Boltzmann equation in PET-MAD, on a structure that the potential relaxed and DFT didn't run on Mg1 O1 (space group P63/mmc, hexagonal), temperature: 300 finished: MLIP-BTE fraction of phonon thermal conductivity arising from intermode tunneling at 300 K = 0.30 %, Γ_4ph/Γ_total of heat-carrying modes (300 K, BTE, ML potential) = 5.8 %, thermal-conductivity-weighted median phonon mean free path at 300 K from the BTE with a machine-learning interatomic potential = 90.7 nm, phonon thermal conductivity along a at 300 K from the BTE with MLIP force constants = 60.59 W/m-K, MLIP-BTE κ_l ∥ b at 300 K = 60.59 W/m-K, κ_ph ∥ c (300 K, BTE, ML potential) = 133.91 W/m-K; vs lab value: Mg1 O1 (Fm-3m): thermal conductivity 36 W/(m K) (approximate value), thermal conductivity 53 W/(m K) (300 K, time-domain thermoreflectance)
Boltzmann equation in PET-MAD, on a structure that the potential relaxed and DFT didn't run on Bi1 La2 N1 O3 Te1 Th2 (space group Pm, monoclinic), temperature: 300 finished: MLIP-BTE fraction of phonon thermal conductivity arising from intermode tunneling at 300 K = 5.00 %, Γ_4ph/Γ_total of heat-carrying modes (300 K, BTE, ML potential) = 9.0 %, thermal-conductivity-weighted median phonon mean free path at 300 K from the BTE with a machine-learning interatomic potential = 30.8 nm, phonon thermal conductivity along a at 300 K from the BTE with MLIP force constants = 6.72 W/m-K, MLIP-BTE κ_l ∥ b at 300 K = 9.54 W/m-K, κ_ph ∥ c (300 K, BTE, ML potential) = 2.19 W/m-K
Boltzmann equation in PET-MAD, on a structure that the potential relaxed and DFT didn't run on Al2 As4 Be1 Sn1 (space group I-42m, tetragonal), temperature: 300 finished: MLIP-BTE fraction of phonon thermal conductivity arising from intermode tunneling at 300 K = 0.24 %, Γ_4ph/Γ_total of heat-carrying modes (300 K, BTE, ML potential) = 9.4 %, thermal-conductivity-weighted median phonon mean free path at 300 K from the BTE with a machine-learning interatomic potential = 345.4 nm, phonon thermal conductivity along a at 300 K from the BTE with MLIP force constants = 37.33 W/m-K, MLIP-BTE κ_l ∥ b at 300 K = 37.33 W/m-K, κ_ph ∥ c (300 K, BTE, ML potential) = 33.01 W/m-K
Boltzmann equation in PET-MAD, on a structure that the potential relaxed and DFT didn't run on Al1 Li1 P2 Si7 (space group P21/m, monoclinic), temperature: 300 finished: MLIP-BTE fraction of phonon thermal conductivity arising from intermode tunneling at 300 K = 14.54 %, Γ_4ph/Γ_total of heat-carrying modes (300 K, BTE, ML potential) = 36.0 %, thermal-conductivity-weighted median phonon mean free path at 300 K from the BTE with a machine-learning interatomic potential = 9.1 nm, phonon thermal conductivity along a at 300 K from the BTE with MLIP force constants = 4.52 W/m-K, MLIP-BTE κ_l ∥ b at 300 K = 4.98 W/m-K, κ_ph ∥ c (300 K, BTE, ML potential) = 1.36 W/m-K
Boltzmann equation in PET-MAD, on a structure that the potential relaxed and DFT didn't run on Sc6WO12 (space group R-3), temperature: 300 finished: MLIP-BTE fraction of phonon thermal conductivity arising from intermode tunneling at 300 K = 25.62 %, Γ_4ph/Γ_total of heat-carrying modes (300 K, BTE, ML potential) = 9.7 %, thermal-conductivity-weighted median phonon mean free path at 300 K from the BTE with a machine-learning interatomic potential = 4.4 nm, phonon thermal conductivity along a at 300 K from the BTE with MLIP force constants = 2.61 W/m-K, MLIP-BTE κ_l ∥ b at 300 K = 2.61 W/m-K, κ_ph ∥ c (300 K, BTE, ML potential) = 2.36 W/m-K
Boltzmann equation in PET-OMat, on a structure that the potential relaxed and DFT didn't run on AgFeO2 (space group R-3m), temperature: 300, grain: 50 finished: MLIP-BTE fraction of phonon thermal conductivity arising from intermode tunneling at 300 K = 0.74 %, Γ_4ph/Γ_total of heat-carrying modes (300 K, BTE, ML potential) = 15.9 %, thermal-conductivity-weighted median phonon mean free path at 300 K from the BTE with a machine-learning interatomic potential = 52.0 nm, phonon thermal conductivity along a at 300 K from the BTE with MLIP force constants = 16.60 W/m-K, MLIP-BTE κ_l ∥ b at 300 K = 16.60 W/m-K, κ_ph ∥ c (300 K, BTE, ML potential) = 25.80 W/m-K
Boltzmann equation in PET-MAD, on a structure that the potential relaxed and DFT didn't run on Ba1 Br3 Cl11 W6 (space group R3, rhombohedral), temperature: 300 finished: MLIP-BTE fraction of phonon thermal conductivity arising from intermode tunneling at 300 K = 31.75 %, Γ_4ph/Γ_total of heat-carrying modes (300 K, BTE, ML potential) = 12.9 %, thermal-conductivity-weighted median phonon mean free path at 300 K from the BTE with a machine-learning interatomic potential = 12.8 nm, phonon thermal conductivity along a at 300 K from the BTE with MLIP force constants = 0.38 W/m-K, MLIP-BTE κ_l ∥ b at 300 K = 0.38 W/m-K, κ_ph ∥ c (300 K, BTE, ML potential) = 0.28 W/m-K
Boltzmann equation in PET-MAD, on a structure that the potential relaxed and DFT didn't run on CuHg2GaTe4 (space group I-42m), temperature: 300 finished: MLIP-BTE fraction of phonon thermal conductivity arising from intermode tunneling at 300 K = 5.51 %, Γ_4ph/Γ_total of heat-carrying modes (300 K, BTE, ML potential) = 32.1 %, thermal-conductivity-weighted median phonon mean free path at 300 K from the BTE with a machine-learning interatomic potential = 32.1 nm, phonon thermal conductivity along a at 300 K from the BTE with MLIP force constants = 1.59 W/m-K, MLIP-BTE κ_l ∥ b at 300 K = 1.59 W/m-K, κ_ph ∥ c (300 K, BTE, ML potential) = 1.02 W/m-K
Boltzmann equation in PET-MAD, on a structure that the potential relaxed and DFT didn't run on Ge12 In3 Rb3 Si8 (space group Pm-3n, cubic), temperature: 300 finished: MLIP-BTE fraction of phonon thermal conductivity arising from intermode tunneling at 300 K = 7.33 %, Γ_4ph/Γ_total of heat-carrying modes (300 K, BTE, ML potential) = 6.8 %, thermal-conductivity-weighted median phonon mean free path at 300 K from the BTE with a machine-learning interatomic potential = 63.1 nm, phonon thermal conductivity along a at 300 K from the BTE with MLIP force constants = 2.27 W/m-K, MLIP-BTE κ_l ∥ b at 300 K = 2.27 W/m-K, κ_ph ∥ c (300 K, BTE, ML potential) = 2.27 W/m-K
Boltzmann equation in PET-MAD, on a structure that the potential relaxed and DFT didn't run on As3 Be2 P1 Si2 (space group Pmm2, orthorhombic), temperature: 300 finished: MLIP-BTE fraction of phonon thermal conductivity arising from intermode tunneling at 300 K = 0.06 %, Γ_4ph/Γ_total of heat-carrying modes (300 K, BTE, ML potential) = 7.5 %, thermal-conductivity-weighted median phonon mean free path at 300 K from the BTE with a machine-learning interatomic potential = 386.9 nm, phonon thermal conductivity along a at 300 K from the BTE with MLIP force constants = 118.95 W/m-K, MLIP-BTE κ_l ∥ b at 300 K = 117.10 W/m-K, κ_ph ∥ c (300 K, BTE, ML potential) = 68.31 W/m-K
Boltzmann equation in PET-MAD, on a structure that the potential relaxed and DFT didn't run on ScTiSbO6 (space group P42nm), temperature: 300, grain: 20 finished: MLIP-BTE fraction of phonon thermal conductivity arising from intermode tunneling at 300 K = 5.64 %, Γ_4ph/Γ_total of heat-carrying modes (300 K, BTE, ML potential) = 3.6 %, thermal-conductivity-weighted median phonon mean free path at 300 K from the BTE with a machine-learning interatomic potential = 36.4 nm, phonon thermal conductivity along a at 300 K from the BTE with MLIP force constants = 12.59 W/m-K, MLIP-BTE κ_l ∥ b at 300 K = 12.59 W/m-K, κ_ph ∥ c (300 K, BTE, ML potential) = 11.62 W/m-K
Boltzmann equation in PET-OMat, on a structure that the potential relaxed and DFT didn't run on F6 Pt1 Zn1 (space group R-3, rhombohedral), temperature: 300 finished: MLIP-BTE fraction of phonon thermal conductivity arising from intermode tunneling at 300 K = 4.84 %, Γ_4ph/Γ_total of heat-carrying modes (300 K, BTE, ML potential) = 9.5 %, thermal-conductivity-weighted median phonon mean free path at 300 K from the BTE with a machine-learning interatomic potential = 23.5 nm, phonon thermal conductivity along a at 300 K from the BTE with MLIP force constants = 4.87 W/m-K, MLIP-BTE κ_l ∥ b at 300 K = 4.87 W/m-K, κ_ph ∥ c (300 K, BTE, ML potential) = 6.85 W/m-K
Boltzmann equation in PET-MAD, on a structure that the potential relaxed and DFT didn't run on ordered Sr0.5Ca0.5O (space group R-3m, rhombohedral), temperature: 300 finished: MLIP-BTE fraction of phonon thermal conductivity arising from intermode tunneling at 300 K = 2.78 %, Γ_4ph/Γ_total of heat-carrying modes (300 K, BTE, ML potential) = 7.7 %, thermal-conductivity-weighted median phonon mean free path at 300 K from the BTE with a machine-learning interatomic potential = 27.0 nm, phonon thermal conductivity along a at 300 K from the BTE with MLIP force constants = 8.35 W/m-K, MLIP-BTE κ_l ∥ b at 300 K = 8.35 W/m-K, κ_ph ∥ c (300 K, BTE, ML potential) = 7.80 W/m-K
Boltzmann equation in PET-MAD, on a structure that the potential relaxed and DFT didn't run on Bi1 In1 Ni2 Zr2 (space group I-42d, tetragonal), temperature: 300 finished: MLIP-BTE fraction of phonon thermal conductivity arising from intermode tunneling at 300 K = 3.00 %, Γ_4ph/Γ_total of heat-carrying modes (300 K, BTE, ML potential) = 5.0 %, thermal-conductivity-weighted median phonon mean free path at 300 K from the BTE with a machine-learning interatomic potential = 33.1 nm, phonon thermal conductivity along a at 300 K from the BTE with MLIP force constants = 8.67 W/m-K, MLIP-BTE κ_l ∥ b at 300 K = 8.67 W/m-K, κ_ph ∥ c (300 K, BTE, ML potential) = 6.85 W/m-K
Boltzmann equation in PET-MAD, on a structure that the potential relaxed and DFT didn't run on O4 Rh2 Zn1 (space group Fd-3m, cubic), temperature: 300 finished: MLIP-BTE fraction of phonon thermal conductivity arising from intermode tunneling at 300 K = 1.06 %, Γ_4ph/Γ_total of heat-carrying modes (300 K, BTE, ML potential) = 7.6 %, thermal-conductivity-weighted median phonon mean free path at 300 K from the BTE with a machine-learning interatomic potential = 144.5 nm, phonon thermal conductivity along a at 300 K from the BTE with MLIP force constants = 45.32 W/m-K, MLIP-BTE κ_l ∥ b at 300 K = 45.32 W/m-K, κ_ph ∥ c (300 K, BTE, ML potential) = 45.32 W/m-K
Boltzmann equation in PET-MAD, on a structure that the potential relaxed and DFT didn't run on Cu1 O2 Rb3 (space group P21/c, monoclinic), temperature: 300 finished: MLIP-BTE fraction of phonon thermal conductivity arising from intermode tunneling at 300 K = 37.00 %, Γ_4ph/Γ_total of heat-carrying modes (300 K, BTE, ML potential) = 17.0 %, thermal-conductivity-weighted median phonon mean free path at 300 K from the BTE with a machine-learning interatomic potential = 9.5 nm, phonon thermal conductivity along a at 300 K from the BTE with MLIP force constants = 0.73 W/m-K, MLIP-BTE κ_l ∥ b at 300 K = 0.73 W/m-K, κ_ph ∥ c (300 K, BTE, ML potential) = 0.74 W/m-K
Boltzmann equation in PET-MAD, on a structure that the potential relaxed and DFT didn't run on Cu2CdSnSe2S2 (space group Fmm2), temperature: 300 finished: MLIP-BTE fraction of phonon thermal conductivity arising from intermode tunneling at 300 K = 3.00 %, Γ_4ph/Γ_total of heat-carrying modes (300 K, BTE, ML potential) = 21.0 %, thermal-conductivity-weighted median phonon mean free path at 300 K from the BTE with a machine-learning interatomic potential = 141.8 nm, phonon thermal conductivity along a at 300 K from the BTE with MLIP force constants = 4.03 W/m-K, MLIP-BTE κ_l ∥ b at 300 K = 4.09 W/m-K, κ_ph ∥ c (300 K, BTE, ML potential) = 4.00 W/m-K
Boltzmann equation in PET-MAD, on a structure that the potential relaxed and DFT didn't run on As5 Cd1 Cu1 Si3 (space group P1, triclinic), temperature: 300 finished: MLIP-BTE fraction of phonon thermal conductivity arising from intermode tunneling at 300 K = 1.05 %, Γ_4ph/Γ_total of heat-carrying modes (300 K, BTE, ML potential) = 8.3 %, thermal-conductivity-weighted median phonon mean free path at 300 K from the BTE with a machine-learning interatomic potential = 193.3 nm, phonon thermal conductivity along a at 300 K from the BTE with MLIP force constants = 7.92 W/m-K, MLIP-BTE κ_l ∥ b at 300 K = 7.69 W/m-K, κ_ph ∥ c (300 K, BTE, ML potential) = 7.66 W/m-K
Boltzmann equation in PET-MAD, on a structure that the potential relaxed and DFT didn't run on Au1 In1 Sb8 Zn2 (space group P21, monoclinic), temperature: 300 finished: MLIP-BTE fraction of phonon thermal conductivity arising from intermode tunneling at 300 K = 9.71 %, Γ_4ph/Γ_total of heat-carrying modes (300 K, BTE, ML potential) = 12.2 %, thermal-conductivity-weighted median phonon mean free path at 300 K from the BTE with a machine-learning interatomic potential = 38.2 nm, phonon thermal conductivity along a at 300 K from the BTE with MLIP force constants = 0.84 W/m-K, MLIP-BTE κ_l ∥ b at 300 K = 0.87 W/m-K, κ_ph ∥ c (300 K, BTE, ML potential) = 0.99 W/m-K
Boltzmann equation in PET-MAD, on a structure that the potential relaxed and DFT didn't run on LiCu2NbSe4 (space group P-42m), temperature: 300 finished: MLIP-BTE fraction of phonon thermal conductivity arising from intermode tunneling at 300 K = 1.06 %, Γ_4ph/Γ_total of heat-carrying modes (300 K, BTE, ML potential) = 21.3 %, thermal-conductivity-weighted median phonon mean free path at 300 K from the BTE with a machine-learning interatomic potential = 83.4 nm, phonon thermal conductivity along a at 300 K from the BTE with MLIP force constants = 7.10 W/m-K, MLIP-BTE κ_l ∥ b at 300 K = 7.10 W/m-K, κ_ph ∥ c (300 K, BTE, ML potential) = 3.45 W/m-K
Boltzmann equation in PET-MAD, on a structure that the potential relaxed and DFT didn't run on O2 Sn1 (space group P42/mnm, tetragonal), temperature: 300 finished: MLIP-BTE fraction of phonon thermal conductivity arising from intermode tunneling at 300 K = 0.00 %, Γ_4ph/Γ_total of heat-carrying modes (300 K, BTE, ML potential) = 4.0 %, thermal-conductivity-weighted median phonon mean free path at 300 K from the BTE with a machine-learning interatomic potential = 67.4 nm, phonon thermal conductivity along a at 300 K from the BTE with MLIP force constants = 37.58 W/m-K, MLIP-BTE κ_l ∥ b at 300 K = 37.58 W/m-K, κ_ph ∥ c (300 K, BTE, ML potential) = 59.71 W/m-K; vs lab value: thermal conductivity 55 W/(m K) (rutile, in the basal plane), thermal conductivity 98 W/(m K) (along c, 300 K)
Boltzmann equation in PET-MAD, on a structure that the potential relaxed and DFT didn't run on Al1 F3 (space group Fd-3m, cubic), temperature: 300 finished: MLIP-BTE fraction of phonon thermal conductivity arising from intermode tunneling at 300 K = 6.17 %, Γ_4ph/Γ_total of heat-carrying modes (300 K, BTE, ML potential) = 3.5 %, thermal-conductivity-weighted median phonon mean free path at 300 K from the BTE with a machine-learning interatomic potential = 42.2 nm, phonon thermal conductivity along a at 300 K from the BTE with MLIP force constants = 13.43 W/m-K, MLIP-BTE κ_l ∥ b at 300 K = 13.43 W/m-K, κ_ph ∥ c (300 K, BTE, ML potential) = 13.43 W/m-K; vs lab value: Al1 F3 (phase not stated): thermal conductivity 0.31 W/(m K) (cross-plane, 0.194-0.544 um film on sapphire)
Boltzmann equation in PET-MAD, on a structure that the potential relaxed and DFT didn't run on Ba1 K1 P1 (space group Pnma, orthorhombic), temperature: 300 finished: MLIP-BTE fraction of phonon thermal conductivity arising from intermode tunneling at 300 K = 20.95 %, Γ_4ph/Γ_total of heat-carrying modes (300 K, BTE, ML potential) = 18.1 %, thermal-conductivity-weighted median phonon mean free path at 300 K from the BTE with a machine-learning interatomic potential = 5.0 nm, phonon thermal conductivity along a at 300 K from the BTE with MLIP force constants = 0.67 W/m-K, MLIP-BTE κ_l ∥ b at 300 K = 0.75 W/m-K, κ_ph ∥ c (300 K, BTE, ML potential) = 0.93 W/m-K
Boltzmann equation in PET-OMat, on a structure that the potential relaxed and DFT didn't run on Ir2 O12 Sm5 (space group I41/a, tetragonal), temperature: 300 finished: MLIP-BTE fraction of phonon thermal conductivity arising from intermode tunneling at 300 K = 64.27 %, Γ_4ph/Γ_total of heat-carrying modes (300 K, BTE, ML potential) = 10.5 %, thermal-conductivity-weighted median phonon mean free path at 300 K from the BTE with a machine-learning interatomic potential = 6.7 nm, phonon thermal conductivity along a at 300 K from the BTE with MLIP force constants = 0.91 W/m-K, MLIP-BTE κ_l ∥ b at 300 K = 0.91 W/m-K, κ_ph ∥ c (300 K, BTE, ML potential) = 0.85 W/m-K
Boltzmann equation in PET-MAD, on a structure that the potential relaxed and DFT didn't run on Al1 Cu1 Hg2 Te4 (space group I-42m, tetragonal), temperature: 300 finished: MLIP-BTE fraction of phonon thermal conductivity arising from intermode tunneling at 300 K = 4.40 %, Γ_4ph/Γ_total of heat-carrying modes (300 K, BTE, ML potential) = 23.9 %, thermal-conductivity-weighted median phonon mean free path at 300 K from the BTE with a machine-learning interatomic potential = 43.4 nm, phonon thermal conductivity along a at 300 K from the BTE with MLIP force constants = 1.91 W/m-K, MLIP-BTE κ_l ∥ b at 300 K = 1.91 W/m-K, κ_ph ∥ c (300 K, BTE, ML potential) = 1.25 W/m-K
Boltzmann equation in PET-MAD, on a structure that the potential relaxed and DFT didn't run on chalcopyrite MgGeSb2, temperature: 300 finished: MLIP-BTE fraction of phonon thermal conductivity arising from intermode tunneling at 300 K = 1.20 %, Γ_4ph/Γ_total of heat-carrying modes (300 K, BTE, ML potential) = 12.7 %, thermal-conductivity-weighted median phonon mean free path at 300 K from the BTE with a machine-learning interatomic potential = 181.3 nm, phonon thermal conductivity along a at 300 K from the BTE with MLIP force constants = 7.03 W/m-K, MLIP-BTE κ_l ∥ b at 300 K = 7.03 W/m-K, κ_ph ∥ c (300 K, BTE, ML potential) = 7.19 W/m-K
Boltzmann equation in PET-MAD, on a structure that the potential relaxed and DFT didn't run on Ag2 Mg1 Si1 Te4 (space group I-42m, tetragonal), temperature: 300 finished: MLIP-BTE fraction of phonon thermal conductivity arising from intermode tunneling at 300 K = 4.63 %, Γ_4ph/Γ_total of heat-carrying modes (300 K, BTE, ML potential) = 23.3 %, thermal-conductivity-weighted median phonon mean free path at 300 K from the BTE with a machine-learning interatomic potential = 52.5 nm, phonon thermal conductivity along a at 300 K from the BTE with MLIP force constants = 1.93 W/m-K, MLIP-BTE κ_l ∥ b at 300 K = 1.93 W/m-K, κ_ph ∥ c (300 K, BTE, ML potential) = 1.57 W/m-K
Boltzmann equation in PET-MAD, on a structure that the potential relaxed and DFT didn't run on thortveitite-type Y2Si2O7, temperature: 300 finished: MLIP-BTE fraction of phonon thermal conductivity arising from intermode tunneling at 300 K = 3.23 %, Γ_4ph/Γ_total of heat-carrying modes (300 K, BTE, ML potential) = 10.8 %, thermal-conductivity-weighted median phonon mean free path at 300 K from the BTE with a machine-learning interatomic potential = 36.5 nm, phonon thermal conductivity along a at 300 K from the BTE with MLIP force constants = 10.73 W/m-K, MLIP-BTE κ_l ∥ b at 300 K = 6.56 W/m-K, κ_ph ∥ c (300 K, BTE, ML potential) = 8.08 W/m-K; vs lab value: thermal conductivity 6.3 W/(m K) (polycrystal, 295 K, steady-state thermoreflectance), thermal conductivity 5.4 W/(m K) (295 K)
Boltzmann equation in PET-MAD, on a structure that the potential relaxed and DFT didn't run on ordered BeTe0.25Se0.75 (space group R3m, rhombohedral), temperature: 300, grain: 20 finished: MLIP-BTE fraction of phonon thermal conductivity arising from intermode tunneling at 300 K = 0.20 %, Γ_4ph/Γ_total of heat-carrying modes (300 K, BTE, ML potential) = 7.0 %, thermal-conductivity-weighted median phonon mean free path at 300 K from the BTE with a machine-learning interatomic potential = 107.1 nm, phonon thermal conductivity along a at 300 K from the BTE with MLIP force constants = 54.03 W/m-K, MLIP-BTE κ_l ∥ b at 300 K = 54.03 W/m-K, κ_ph ∥ c (300 K, BTE, ML potential) = 30.71 W/m-K
Boltzmann equation in PET-MAD, on a structure that the potential relaxed and DFT didn't run on As1 In3 S3 (space group Cm, monoclinic), temperature: 300, grain: 50 finished: MLIP-BTE fraction of phonon thermal conductivity arising from intermode tunneling at 300 K = 1.26 %, Γ_4ph/Γ_total of heat-carrying modes (300 K, BTE, ML potential) = 20.6 %, thermal-conductivity-weighted median phonon mean free path at 300 K from the BTE with a machine-learning interatomic potential = 50.8 nm, phonon thermal conductivity along a at 300 K from the BTE with MLIP force constants = 4.19 W/m-K, MLIP-BTE κ_l ∥ b at 300 K = 5.84 W/m-K, κ_ph ∥ c (300 K, BTE, ML potential) = 2.71 W/m-K
Boltzmann equation in PET-MAD, on a structure that the potential relaxed and DFT didn't run on Al2 O5 Si1 (space group R32, rhombohedral), temperature: 300 finished: MLIP-BTE fraction of phonon thermal conductivity arising from intermode tunneling at 300 K = 2.21 %, Γ_4ph/Γ_total of heat-carrying modes (300 K, BTE, ML potential) = 2.1 %, thermal-conductivity-weighted median phonon mean free path at 300 K from the BTE with a machine-learning interatomic potential = 61.5 nm, phonon thermal conductivity along a at 300 K from the BTE with MLIP force constants = 21.32 W/m-K, MLIP-BTE κ_l ∥ b at 300 K = 21.32 W/m-K, κ_ph ∥ c (300 K, BTE, ML potential) = 20.59 W/m-K; vs lab value: Al2 O5 Si1 (sillimanite, Pnma): thermal conductivity 9.11 W/(m K) (298 K), thermal conductivity 9.1 W/(m K) (dense, approximate)
Boltzmann equation in PET-MAD, on a structure that the potential relaxed and DFT didn't run on Be7 N6 Si1 (space group P-3m1, trigonal), temperature: 300 finished: MLIP-BTE fraction of phonon thermal conductivity arising from intermode tunneling at 300 K = 6.28 %, Γ_4ph/Γ_total of heat-carrying modes (300 K, BTE, ML potential) = 9.5 %, thermal-conductivity-weighted median phonon mean free path at 300 K from the BTE with a machine-learning interatomic potential = 38.3 nm, phonon thermal conductivity along a at 300 K from the BTE with MLIP force constants = 22.54 W/m-K, MLIP-BTE κ_l ∥ b at 300 K = 22.54 W/m-K, κ_ph ∥ c (300 K, BTE, ML potential) = 16.30 W/m-K